## ZrAgCu4 intermetallic (F-43m, #216)
OFR2 results
volume: 13.7 Å³/atom

## Ba2YAlO5 (Imma)
r2SCAN meta-GGA results
remark: doubtful
hole mass (harmonic mean over directions): 0.828 m_e

## BaHfTe3 (R-3c)
r2SCAN+SOC results
remark: doubtful: it includes the strain energy of another functional's geometry
formation energy: -1.34 eV/atom

## Sn2Li2AgCsS4 (Cm, #8)
HSE06 hybrid DFT results
lowest optical phonon at the zone centre (negative if imaginary): 27.80 cm⁻¹

## iridium nitride (IrN2) (P2_1/c, #14), under biaxial strain of -1.2% in the (010) plane
HSE06 hybrid DFT results
lattice constant a: 4.744 Å
lattice constant b: 4.889 Å
lattice constant c: 4.784 Å
density: 13.86 g/cm³
mean distance to the nearest neighbour: 1.610 Å
shortest distance from N to its first shell of neighbours: 1.409 Å

## KY2NbO6 (R3)
r2SCAN meta-GGA results
lowest optical phonon at the zone centre (negative if imaginary): 98.14 cm⁻¹
mean electronic relative permittivity: 3.824
long-wavelength refractive index (mean over directions): 1.956
birefringence (extraordinary less ordinary index): -0.053

## PbGe9Si2 (P3m1, #156)
DFT-LDA results
density of states within about 0.4 eV of the Fermi level: 0.154 states/eV per atom

## YPdLi4 intermetallic (F-43m, #216)
HSE06 hybrid DFT results
lowest optical phonon at the zone centre (negative if imaginary): 39.19 cm⁻¹

## zirconium selenide (Zr2Se) (P6_3/mmc, #194)
DFT (PBEsol) results
lowest optical phonon at the zone centre (negative if imaginary): 78.58 cm⁻¹

## cadmium antimonide (Cd3Sb2) (P-3m1, #164)
WC results
density of states within about 0.2 eV of the Fermi level: 0.350 states/eV per atom

## AuAg2Sn2Sb (R-3m)
r2SCAN+SOC results
formation energy: 0.24 eV/atom

## SnSi3O8 (Cmmm, #65)
PET-MAD-S 1.6 (machine-learned potential) results
volume: 8.8 Å³/atom

## pseudobrookite-type TiGa2O5
r2SCAN meta-GGA results
formation energy: -2.51 eV/atom

## sodium lanthanum selenide (NaLaSe2) (R-3m, #166)
PET-OMat-S (machine-learned potential) results
volume: 29.0 Å³/atom

## Y5Mg intermetallic (P-6m2, #187)
DFT (PBEsol) results
remark: without LO-TO splitting
highest zone-center phonon: 198 cm-1

## Ba2CN2Cl2 (C2/m, #12)
HSE06 hybrid DFT results
calculated band gap: 5.16 eV

## Sn3GeSi2 (Imm2, #44)
DFT-LDA results
calculated band gap: 0.00 eV

## LaAuZn2Si (Imm2)
PET-OMat-S (machine-learned potential) results
bulk modulus: 87 GPa

## V2TaSiC4 (P3m1, #156), 4.5 GPa
r2SCAN meta-GGA results
volume: 11.5 Å³/atom

## In3Ga2As2Bi3 (R3m)
SevenNet-0 (machine-learned potential) results
volume: 33.0 Å³/atom

## tantalum niobium nitride (Ta4NbN5) (P-6m2, #187)
SevenNet-l3i5 (machine-learned potential) results
remark: without LO-TO splitting
highest zone-center phonon: 681 cm-1

## cesium osmium fluoride (CsOsF6) (R-3, #148)
AM05 results
largest spin moment on one atom: 2.165 μB

## AlGa2Sb2As (Imm2, #44)
r2SCAN meta-GGA results
remark: without LO-TO splitting
highest zone-center phonon: 329 cm-1

## cubic CeO2, under biaxial strain of -3% in the (110) plane
r2SCAN meta-GGA results
lowest optical phonon at the zone centre (negative if imaginary): 273.8 cm⁻¹
mean electronic relative permittivity: 6.800
long-wavelength refractive index (mean over directions): 2.608
lab value: unstrained CeO2 (Fm-3m): electronic permittivity 5.31 (single crystal, transmissivity and reflectivity), refractive index 2.42 (at 589 nm)